Simulation summary

r2SCAN predicts that Ba$_{4}$B$_{2}$ON$_{4}$ [Cmce] has a gap slope with pressure of 14.3 meV/GPa, a calculated gap slope with log volume of -0.84 eV, a calculated least direct gap slope with log volume of -1.42 eV and a hydrostatic bulk modulus of 58.7 GPa. r2SCAN gives KUO2(SO4)(OH)·H2O [P21/c] a volume of 12.3 Å³/atom. In experiments on it, the volume is 12.30 Å³/atom (293 K, diffraction).